Formula, Space group, System, observed, Theory, Remark, Result
MgCd2ZnTe4, R3m, -, -, MACE-MPA-0 (machine-learned potential), -, bulk modulus B0 36 GPa
Pb6Se5, "C2/m, No. 12", -, -, PET-OMat-S (machine-learned potential), -, mean atomic volume 31.1 Å³/atom
InNaK2I4, "P2/m, No. 10", -, -, PET-MAD-S 1.6 (machine-learned potential), -, mean atomic volume 40.8 Å³/atom
WNi4, I4/m, -, volume = 11.67 Å³/atom (diffraction), r2SCAN meta-GGA, -, mean atomic volume 11.4 Å³/atom
GeSb4STe6, "P-3m1, No. 164", -, -, TASK, -, computed VBM–CBM gap 0.46 eV
KLiSSe4, "I-4, No. 82", -, -, DFT (PBEsol), -, mean atomic volume 28.8 Å³/atom
Mg2STe, "P3m1, No. 156", +2.25% isotropic strain within the (0001) plane, -, r2SCAN meta-GGA, -, frequency of the lowest Γ-point optical mode (negative values denote imaginary frequencies) 70.18 cm⁻¹
nickel thiogallate, "C2/m, No. 12", -4.5% [010] uniaxial strain, -, rVV10, -, mean atomic volume 19.6 Å³/atom
Cu2MgPd3, "P-3m1, No. 164", fixed Pd3AgCu2 cell, -, DFT (PBEsol), -, phonon-limited basal-plane resistivity at 300 K 3.316 μΩ·cm; 300 K lattice-scattering resistivity along c 3.829 μΩ·cm; λ 0.128; electronic mean free path ℓ at 300 K 28.08 nm
Ni4CdSc, "F-43m, No. 216", -1% [001] uniaxial strain, -, MACE-MPA-0 (machine-learned potential), -, total energy per atom referenced to zero strain 0.630 meV per atom; uniaxial stress (tension positive) -1.480 GPa
AlB2AsPSb, "Cm, No. 8", -, -, DFT-LDA, doubtful: it includes the strain energy of another functional's geometry, mixing enthalpy with respect to P3m1 AlB2P2Sb and P3m1 AlB2As2Sb 0.074 meV per atom
scheelite zirconium orthogermanate, -, -1.6% isotropic strain within the (100) plane, "unstrained ZrGeO4 (I41/a): highest zone-centre phonon = 802 cm⁻¹ (powder, Raman spectroscopy)", rigid-ion Morse (force field), without LO-TO splitting, highest optical phonon frequency at Γ 925 cm⁻¹
InAl3P3Bi, "P3m1, No. 156", at 1.5 gigapascals, -, HSE06 hybrid DFT, -, computed VBM–CBM gap 0.35 eV
CuScY2, "P4mm, No. 99", -, -, r2SCAN meta-GGA, doubtful, electron-phonon resistivity at 300 K 122.6 μΩ·cm
HfY2LaO, "P4/mmm, No. 123", -, -, DFT (PBEsol), -, DOS near EF (about ±0.2 eV) 0.988 states/eV per atom; polycrystalline shear modulus in the Voigt-Reuss-Hill approximation 46.24 GPa; isotropic Young's modulus in the Voigt–Reuss–Hill (VRH) scheme 116.2 GPa; C11 127.2 GPa; C12 71.10 GPa; C13 47.18 GPa
Zn2HgMgS4, "P-4m2, No. 115", -, -, TASK, -, hole eff. mass (directional harmonic avg.) 0.602 m0